Calculated properties

## SrHOBr (C2/m, #12), (010) surface plane, 8.5 Å slab
HSE06 hybrid DFT results
calculated minimum vertical band gap: 5.493 eV

## LaZrNi$_2$Ge$_2$ (P$\bar{3}$m1, #164)
r2SCAN meta-GGA results
average DOS within approximately ±0.4 eV of the Fermi level: 0.537 states/eV per atom

## CoNiAl$_6$ (R3m, #160), (11$\bar{2}$0) surface plane, 6.9 Å slab
r2SCAN meta-GGA results
calculated bandgap: 0.00 eV

## Be$_2$In$_4$SiGeN$_8$ (Amm2, #38)
AM05 results
remark: doubtful: it includes the strain energy of another functional's geometry
formation energy referenced to the I$\bar{4}$2m phases of BeIn$_2$SiN$_4$ and BeIn$_2$GeN$_4$: 2.866 meV per atom

## RbLiCd3O4 (Cm), (010) surface, 7.3 Å film
DFT (PBEsol) results
surface energy: 0.75 J/m^2

## FeAu$_4$ (I4/mmm, #139), (001) surface plane, 9.9 Å slab
r2SCAN meta-GGA results
surface energy: 0.96 J/m^2

## BaPt$_4$Al$_4$, (101) thin film, ca. 8 Å thick, in the ordered crystal's own setting, outermost Al sites occupied by In
HISS+SOC results
average DOS within approximately ±0.2 eV of the Fermi level: 0.384 states/eV per atom

## Mg$_2$Cd$_3$SeTe$_4$ (R3m, #160), (11$\bar{2}$0) surface plane, 6.8 Å slab
DFT (PBEsol) results
surface energy: 0.33 J/m^2

## Mg2Cd3S4Te (I-4m2), Ag substituting for Cd (next to 4 S), 1 in 15
r2SCAN meta-GGA results
substitution energy E$_{sub}$: 2.08 eV

## BaMnP$_2$Se$_8$ (P$\bar{3}$, #147), (10$\bar{1}$0) surface plane, 10.5 Å slab
HSE12s results
magnetic moment per atom: 0.25 μ_B/atom

## MnPd6Al (P4/mmm), neutral C interstitial, 32-atom cell, from the pure elements
BEEF-vdW results
remark: doubtful: it includes the strain energy of another functional's geometry
E$_f$: 1.47 eV

## LaCN$_2$F (Cmcm, #63)
rSCAN results
calculated widest gap in the density of states around E$_F$: 3.147 eV
calculated E$_{LUMO}$ − E$_{HOMO}$: 3.147 eV

## MgCN2 (R-3m), Mn substituting for Mg, 1 in 8
GAM results
net spin magnetisation per cell: 5.002 Bohr magnetons
largest local spin magnetic moment μ$_{spin}$: 4.521 Bohr magnetons

## Pd$_2$B (Pnnm, #58), gallium at the boron position (Ga$_{\mathrm{B}}$), 1 out of 8
DFT (PBEsol) results
substitution energy E$_{sub}$: 0.75 eV

## Y6VO12 (R-3), neutral Li interstitial, 38-atom cell
DFT (PBEsol) results
average DOS within approximately ±0.4 eV of the Fermi level: 0.455 states/eV per atom
electron spin polarization in an energy window around E$_F$: -9.28 %
net spin magnetisation per cell: 0.826 Bohr magnetons
largest local spin magnetic moment μ$_{spin}$: 0.082 Bohr magnetons

## La$_4$YSc$_3$O$_{12}$ (P$\bar{1}$, #2)
MACE-MPA-0 (machine-learned potential) results
formation enthalpy: -3.67 eV per atom

## HfTi4C5 (C2/m)
r2SCAN+SOC results
calculated bandgap: 0.00 eV

## GaBP$_2$ (P$\bar{4}$m2, #115)
SCAN results
calculated widest gap in the density of states around E$_F$: 0.683 eV
calculated E$_{LUMO}$ − E$_{HOMO}$: 0.683 eV

## Zr2PdGa (P4/mmm), (110) surface, 10.7 Å film
PET-OMat-S (machine-learned potential) results
surface energy: 1.34 J/m^2

## K$_3$NbSe$_2$Te$_2$ (Fmm2, #42)
r2SCAN meta-GGA results
a: 10.86 Å
b lattice parameter: 12.54 Å
lattice constant c: 8.581 Å

## La2Cu9Mn3P7 (P-6), Te substituting for P (next to 3 Cu and 6 Mn), 1 in 14
DFT (PBEsol) results
remark: not the ground state
average DOS within approximately ±0.4 eV of the Fermi level: 0.430 states/eV per atom
electron spin polarization in an energy window around E$_F$: -16.80 %
net spin magnetisation per cell: 21.37 Bohr magnetons
largest local spin magnetic moment μ$_{spin}$: 3.174 Bohr magnetons

## YPd$_2$Au$_8$ (C2/m, #12), (100) surface plane, 21.6 Å slab
HSE06 hybrid DFT results
average DOS within approximately ±0.2 eV of the Fermi level: 0.292 states/eV per atom

## zinc-blende HgSe (F-43m)
r2SCAN meta-GGA results
a: 6.184 Å
measured: a = 6.08 Å

## hafnium oxide (C2/m, #12), (100) surface plane, 10.3 Å slab
HSE06 hybrid DFT results
IP: 8.15 eV

## NbWIr$_6$ (P$\bar{6}$m2, #187), manganese at the tungsten position (Mn$_{\mathrm{W}}$), 1 out of 6
r2SCAN meta-GGA results
a: 5.523 Å
lattice constant c: 4.424 Å
average distance from the dopant site to its 12 nearest neighbors: 2.768 Å
volume change per atom: -0.099 %

## CaSn2S5 (Pmmn), sheet, 3 layers
optB88-vdW results
conduction-band effective mass: 0.28 m_0

## La$_5$IrGa$_2$ (Pbam, #55), (100) surface plane, 7.9 Å slab
r2SCAN meta-GGA results
average DOS within approximately ±0.2 eV of the Fermi level: 1.032 states/eV per atom

## chalcopyrite cadmium germanium arsenide (I$\bar{4}$2d, #122), vanadium at the germanium position, 1 out of 8
r2SCAN meta-GGA results
net spin magnetisation per cell: 1 Bohr magnetons
largest local spin magnetic moment μ$_{spin}$: 1.296 Bohr magnetons

## NaCl-type tin selenide, lead at the tin position (Pb$_{\mathrm{Sn}}$), 1 out of 16
HSE06 hybrid DFT results
substitution energy E$_{sub}$: -0.38 eV

## ZnAlAsSe (R3m), (11-20) surface, 8.0 Å film
HSE06 hybrid DFT results
surface energy: 0.58 J/m^2

## Mg$_2$ZrPt$_9$ (P4/mmm, #123), zinc at the platinum position (Zn$_{\mathrm{Pt}}$) (site 1 of 4), 1 out of 18
optB88-vdW results
average DOS within approximately ±0.4 eV of the Fermi level: 0.613 states/eV per atom

## ZnBi$_2$F$_{12}$ (P$\bar{1}$, #2), 2D sheet, layer number N = 1
r2SCAN+D3(BJ) results
formation enthalpy: -2.09 eV per atom